Computed values

According to r2SCAN meta-GGA, PdCu2Si (Amm2, orthorhombic) has a mean atomic volume of 12.7 Å^3/atom.
According to DFT (PBEsol), KBe4As3 (P4/mmm, tetragonal) has a mean atomic volume of 17.1 Å^3/atom.
At the TPSS level, alpha-NbPd3 (at 2 GPa) shows a mean atomic volume of 15.1 Å^3/atom. When NbPd3 (I4/mmm) at ambient pressure is measured, the volume is 15.01 Å³/atom (diffraction).
At the rVV10 level, TlGaSeTe (R3m) shows a mean atomic volume of 31.8 Å^3/atom.
According to PET-MAD-S 1.6 (machine-learned potential), Co3AgAl4 (P4/mmm, tetragonal) (at 1.5 GPa) has a mean atomic volume of 12.4 Å^3/atom.
At the r2SCAN meta-GGA level, YIn5AlN7 (R3m, rhombohedral) ((0001) in-plane biaxial strain of +1%) shows a mean atomic volume of 12.5 Å^3/atom.
According to SevenNet-0 (machine-learned potential), ScMnPt2 (P4/mmm, tetragonal) ((001) in-plane biaxial strain of -3.6%) has a mean atomic volume of 15.9 Å^3/atom.
According to DFT (PBEsol), NaLiZnS2 (P3m1) (+1.5% biaxial strain in the (0001) plane) has a mean atomic volume of 18.3 Å^3/atom.
At the r2SCAN meta-GGA level, ScCuPb (P-62m) (-1.6% biaxial strain in the (10-10) plane) shows a mean atomic volume of 19.6 Å^3/atom.
According to PET-OMAD-S (machine-learned potential), Ag7Cu (C2/m, monoclinic) has a mean atomic volume of 16.0 Å^3/atom.
At the MACE-MPA-0 (machine-learned potential) level, ordered ScZr0.5Ti0.5Co2 (P4/mmm, tetragonal) ((100) in-plane biaxial strain of +1.2%) shows a mean atomic volume of 15.1 Å^3/atom.
According to MACE-MPA-0 (machine-learned potential), Ag2HgSiS4 (Pmn21) (-3% biaxial strain in the (001) plane) has a mean atomic volume of 22.4 Å^3/atom.
According to rev-vdW-DF2, Fe2Ga2S5 (P63/mmc) has a mean atomic volume of 17.1 Å^3/atom.
According to r2SCAN meta-GGA, V3Si4C7 (R3m, rhombohedral) (at 7.5 GPa) has a mean atomic volume of 10.5 Å^3/atom.
According to MEAM (force field), B19 VPt (at 2.5 GPa) has a mean atomic volume of 13.9 Å^3/atom. Experimentally, VPt (P4/mmm) at ambient pressure has a volume of 14.08 Å³/atom (diffraction).
At the SevenNet-0 (machine-learned potential) level, ScTaO4 (Cmmm) (+2% uniaxial strain along [010]) shows a mean atomic volume of 12.4 Å^3/atom.